Within r2SCAN+D4, monoclinic LiOH·H$_2$O (Cm) is found to have a volume of 7 A^3/atom. In the lab, LiH3O2 (C2/m) shows a volume of 7.59 Å³/atom (diffraction).
orthorhombic GeRhTh (Pnma) was studied in GGA-PBEsol, where its formation energy per atom equals -0.9 eV/atom.
Within r2SCAN meta-GGA, triclinic Bi$_2$F$_7$Rb (P1) is found to have a formation energy per atom of -2.7 eV/atom.
trigonal AlKO$_4$Si (P31c) was studied in r2SCAN meta-GGA, where its ρ equals 2.61 g/cm3, its E$_{hull}$ (compound itself excluded from the hull) equals -53 meV per atom and its energy of cohesion equals 5.95 eV/atom. Experiment gives AlKO4Si (kaliophyllite) a density of 2.61 g/cm³ (specific gravity).
triclinic Cl$_2$Cr$_3$S$_2$ (P$\bar{1}$) was studied in r2SCAN+rVV10, where its formation energy per atom equals -1.1 eV/atom.
tetragonal CoKO$_2$ (I$\bar{4}$2d) was studied in r2SCAN+U+rVV10, where its total magnetic moment per atom equals 0.0 μ_B/atom.
hexagonal LaLiTl (P$\bar{6}$2m) was studied in r2SCAN meta-GGA, where its total magnetic moment per atom equals 0.0 μ_B/atom.
trigonal F$_6$Li$_5$Na (P$\bar{3}$m1) was studied in HSE06 hybrid DFT, where its volume equals 9 A^3/atom.
Within r2SCAN+U, monoclinic O$_5$V$_3$ (Cc) is found to have a maximum local magnetic moment of 1.44 μ_B, a magnetisation μ$_{0M}$ of 0.73 T and an energetic preference for ferromagnetism over the lowest-lying alternative ordering of 14.6 meV per magnetic atom. Measurements on O5V3 (P2/c) find an ordered moment of 0.67 μB (for V, 1.5 K, neutron powder diffraction).
Within r2SCAN meta-GGA, hexagonal AsBaLi (P$\bar{6}$m2) is found to have a volume of 27 A^3/atom.
monoclinic CCl$_2$Eu$_2$N$_2$ (C2/m) was studied in r2SCAN meta-GGA, where its ρ equals 4.80 g/cm3, its E$_{hull}$ (compound itself excluded from the hull) equals -42 meV per atom and its energy of cohesion equals 5.21 eV/atom.
NdScSe3 (Pnma) was studied in GGA-PBE, where its volume equals 25 A^3/atom.
Within r2SCAN meta-GGA, orthorhombic Lu$_6$Ni$_2$Pd (Immm) is found to have a volume of 22 A^3/atom.
Within GGA-PBE, orthorhombic As$_6$Li$_7$Mn$_5$ (C222) is found to have a maximum local magnetic moment of 3.73 μ_B, a magnetisation μ$_{0M}$ of 0.00 T and an absolute spin polarisation at the Fermi level of 0.0 %.
Within r2SCAN meta-GGA, orthorhombic AgO$_6$P$_2$ (Pbam) is found to have a formation energy per atom of -1.8 eV/atom.
Within r2SCAN+rVV10, cubic AlCLi (F$\bar{4}$3m) is found to have a formation energy per atom of -0.2 eV/atom.
monoclinic NiO$_6$Pb$_2$Te (C2/m) was studied in r2SCAN meta-GGA, where its computed E$_g$^dir equals 2.01 eV.
Within r2SCAN meta-GGA, hexagonal BaGaIn$_4$Ni$_3$ (P6/mmm) is found to have a bulk modulus B$_0$ of 53 GPa.
Within r2SCAN+rVV10, Be11C4N2 (C2/m) is found to have an E$_{hull}$ (compound itself excluded from the hull) of 48 meV per atom.
Within GGA-PBE, rhombohedral B$_4$MoV (R3m) is found to have a total magnetic moment per atom of 0.0 μ_B/atom.
Within r2SCAN meta-GGA, hexagonal B$_2$N$_2$U$_3$ (P$\bar{6}$m2) (remark: the magnetic order is undecided) is found to have a total magnetic moment per atom of 0.0 μ_B/atom.
Within r2SCAN+rVV10, orthorhombic Al$_2$Se$_3$ (Imm2) is found to have a formation energy per atom of -1.0 eV/atom. Experiment gives Al2Se3 (phase not stated) a formation enthalpy of -135 kcal/mol (298 K).
trigonal C$_2$N$_4$Sr$_3$Te (P$\bar{3}$m1) was studied in r2SCAN meta-GGA, where its total magnetic moment per atom equals 0.0 μ_B/atom.
tetragonal BaEu$_2$O$_5$Si (I4/mcm) was studied in GGA-PBE, where its ρ equals 6.76 g/cm3 and its energy of cohesion equals 5.77 eV/atom.
CaNi2Sn2 (P4/nmm) was studied in r2SCAN meta-GGA, where its ρ equals 6.66 g/cm3, its E$_{hull}$ (compound itself excluded from the hull) equals 20 meV per atom, its energy of cohesion equals 3.98 eV/atom and its total DOS at the Fermi energy equals 0.53 per eV per atom.
tetragonal Br$_2$Cl$_4$PbRb$_2$ (I4/mmm) was studied in r2SCAN+rVV10, where its total magnetic moment per atom equals 0.0 μ_B/atom.
Within r2SCAN meta-GGA, orthorhombic SrZn$_2$ (Imma) is found to have a rigidity modulus of 16 GPa and a modulus of elasticity in tension of 42 GPa.
monoclinic Bi$_2$F$_8$Sr (C2/m) was studied in r2SCAN meta-GGA, where its formation energy per atom equals -3.0 eV/atom.
Within HSE06 hybrid DFT, Er2Si2O7 (P21/c) is found to have a volume of 13 A^3/atom. Experiment gives it a volume of 12.69 Å³/atom (diffraction).
Be3P2 (P-4m2) was studied in r2SCAN meta-GGA, where its total magnetic moment per atom equals 0.0 μ_B/atom.
Within r2SCAN meta-GGA, tetragonal B$_3$ReRu$_2$ (I4$_1$md) is found to have a total magnetic moment per atom of 0.0 μ_B/atom.
Mn2TiMoO6 (R3) was studied in r2SCAN+U (remark: the magnetic order is undecided), where its maximum local magnetic moment equals 4.16 μ_B, its magnetisation μ$_{0M}$ equals 0.00 T and its energetic preference for ferromagnetism over the lowest-lying alternative ordering equals -50 meV per magnetic atom.